First-principles data

Q: What does GGA-PBE give for BiSbTeSe2 (R3m)?
A: The formation energy per atom is -0.29 eV per atom.

Task: estimate the optB88-vdW result for orthorhombic BaI2 (Pnma).
Answer: cell volume per atom 42.0 Å³/atom
As measured, it has a volume of 42.18 Å³/atom (diffraction).

Q: What does DD-r2SCANH with spin-orbit coupling give for chalcopyrite-type ZGP (r2SCAN-optimized structure)?
A: The calculated minimum direct band gap is 2.06 eV.
Measurements on ZnGeP2 (I-42d) find a smallest direct gap of 2.37 eV (chalcopyrite, 298 K).

Q: What does HSE06+D3 give for sulvanite copper niobium selenide?
A: The calculated minimum direct band gap is 2.72 eV.
In the lab, it shows a smallest direct gap of 2.45 eV (powder, optical absorption).

Q: What does AM05 give for thallium bismuth ditelluride (R3̄m, rhombohedral)?
A: The formation energy per atom is -0.28 eV per atom.

Q: What does B3LYP give for orthorhombic cesium lead tribromide (at the r2SCAN+rVV10 geometry)?
A: The calculated minimum direct band gap is 3.08 eV.

Q: What does r2SCANh give for manganese distannide (I4/mcm, tetragonal)?
A: The cell length a is 6.779 Å and the c-axis lattice parameter is 5.629 Å.
In experiments on it, a = 6.66 Å (tI12).

Task: estimate the r2SCAN meta-GGA result for rock-salt lithium bromide (Fm3̄m, cubic).
Answer: ion-clamped dielectric constant 3.19
When it is measured, the electronic permittivity is 3.17.

Task: estimate the PBE+D3 result for rhombohedral elemental antimony (R3̄m, rhombohedral).
Answer: polycrystalline shear modulus G 32.2 GPa, orientation-averaged Young's modulus 78.4 GPa, Poisson's ratio (polycrystalline average) 0.215, C11 106 GPa, C12 24.1 GPa and C13 28.4 GPa
Experimentally, it has a shear modulus of 20 GPa (trigonal), a Young's modulus of 77.9 GPa (as-cast), a Poisson's ratio of 0.251, a C11 of 101 GPa (α-As type), a C12 of 31.4 GPa (trigonal, single crystal, 298 K) and a C13 of 29.2 GPa (single crystal, 295 K).

Task: estimate the PBE0, Reuss's bound, as under hydrostatic pressure result for 1T-vanadium(IV) selenide.
Answer: bulk modulus K 2 GPa
In the lab, it shows a bulk modulus of 46.5 GPa (1T trigonal, 300 K, high-pressure powder x-ray diffraction).

Task: estimate the vdW-DF3-opt2 result for Ag₂PdO₂ (silver palladium oxide) (Immm, orthorhombic).
Answer: cell volume per atom 13.6 Å³/atom
In experiments on it, the volume is 13.56 Å³/atom (diffraction).

Task: estimate the HSEsol result for α-lithium iodate.
Answer: ion-clamped dielectric constant 3.41
In experiments on LiIO3 (P63), the electronic permittivity is 3.06 (along c, measured optical dielectric tensor).

Task: estimate the DD-RSH-CAM result for zinc-blende indium(III) antimonide (F4̄3m, cubic) (at the r2SCAN+rVV10 geometry).
Answer: calculated minimum direct band gap 0.40 eV
When InSb (F-43m) is measured, the band gap is 0.18 eV (zincblende, 298 K).

Q: What does r2SCAN meta-GGA give for zircon lutetium vanadate?
A: The E_coh is 6.64 eV per atom.

Task: estimate the vdW-DF-cx result for CsCeCdSe3 (Cmcm).
Answer: cell volume per atom 32.1 Å³/atom
Experimentally, CsCeCdSe3 (Cmcm) has a volume of 32.91 Å³/atom (153 K, diffraction).

Task: estimate the vdW-DF2 result for RbPSe₆ (Pca2₁, orthorhombic).
Answer: calculated minimum direct band gap 1.47 eV

Task: estimate the rev-vdW-DF2 result for face-centered cubic platinum.
Answer: vL 4.00 km s⁻¹, transverse acoustic velocity 1.61 km s⁻¹ and Debye temperature TD 218 K
Experimentally, Pt (Fm-3m) has a longitudinal speed of sound of 3.96 km/s (polycrystal, 293 K), a transverse speed of sound of 1730 m/s (293 K) and a Debye temperature of 230 K (moderate-temperature value).

Q: What does RPBE give for Na3Sn2ClF6 (R-3c)?
A: The cell length a is 6.037 Å and the c-axis lattice parameter is 46.947 Å.
In experiments on it, a = 5.741, c = 43.503 Å (296 K, X-ray diffraction).

Task: estimate the DFT-LDA result for ScSI (Pmmn, orthorhombic).
Answer: cell length a 3.810 Å, b 4.995 Å and c-axis lattice parameter 8.630 Å

Task: estimate the LAK result for LaCoGe₃ (lanthanum cobalt germanide) (I4mm, tetragonal).
Answer: formation energy per atom -0.38 eV per atom

Q: What does HSEsol give for thenardite (Na2SO4) (Fddd)?
A: The static relative permittivity is 5.6.
In experiments on Na2SO4 (Fddd), the static permittivity is 7.9 (298 K).

Task: estimate the GGA-PBEsol result for RbTbSe₂ (rubidium terbium selenide) (R3̄m, rhombohedral).
Answer: cell length a 4.185 Å and c-axis lattice parameter 23.584 Å
In the lab, it shows a = 4.22, c = 23.631 Å (153 K, diffraction).

Q: What does r2SCAN0 give for spinel iron(II) chromite?
A: The cell length a is 8.348 Å.
In experiments on it, a = 8.392 Å (powder XRD).

Task: estimate the PBE+U result for cubanite (CuFe2S3) (Pnma).
Answer: bulk modulus K 60 GPa
As measured, CuFe2S3 (Pnma) has a bulk modulus of 55 GPa (orthorhombic cubanite, single crystal, 300 K, single-crystal XRD compression).

Q: What does DFT-LDA give for C15 NbCr2 (Fd-3m)?
A: The polycrystalline shear modulus G is 59.1 GPa, the orientation-averaged Young's modulus is 165 GPa, the Poisson's ratio (polycrystalline average) is 0.394, the C11 is 330 GPa, the C12 is 225 GPa and the C13 is 225 GPa.
When it is measured, the shear modulus is 79.6 GPa (experiment quoted from Chu et al. 1995), the Young's modulus is 214.1 GPa (experiment quoted from Chu et al. 1995) and the Poisson's ratio is 0.34 (experiment quoted from Chu et al. 1995).

Q: What does HSE06 hybrid DFT give for A15 AuZr₃?
A: The formation energy per atom is -0.34 eV per atom.

Task: estimate the PBE0 result for CuAlTe2 (I-42d).
Answer: formation energy per atom -0.53 eV per atom

Task: estimate the HSE06, corrected for spin-orbit coupling result for UO2 (Fm-3m).
Answer: formation energy per atom -3.79 eV per atom
In experiments on it, the formation enthalpy is -1130 kJ/mol (293 K).

Q: What does diffusion Monte Carlo give for cubic perovskite calcium titanium oxide (r2SCAN-optimized structure)?
A: The E_coh is 6.22 eV per atom.

Q: What does PBE0 give for NdVO4 (I41/amd) (on the r2SCAN structure) (remark: 4f levels left out)?
A: The calculated VBM–CBM gap is 5.29 eV.
In experiments on NdVO4 (I41/amd), the optical gap is 3.72 eV (at room temperature, by reflectance and optical absorption, on a single crystal).

Q: What does rev-vdW-DF2 give for NdIr2 (Fd-3m)?
A: The cell length a is 7.648 Å.
Experimentally, NdIr2 (Fd-3m) has a = 7.605 Å (C15 Cu2Mg type).

Task: estimate the r2SCAN+D3 result for chalcopyrite lithium indium ditelluride (I4̄2d, tetragonal).
Answer: cell length a 6.431 Å and c-axis lattice parameter 12.597 Å
Experiment gives it a = 6.419, c = 12.486 Å (tetragonal).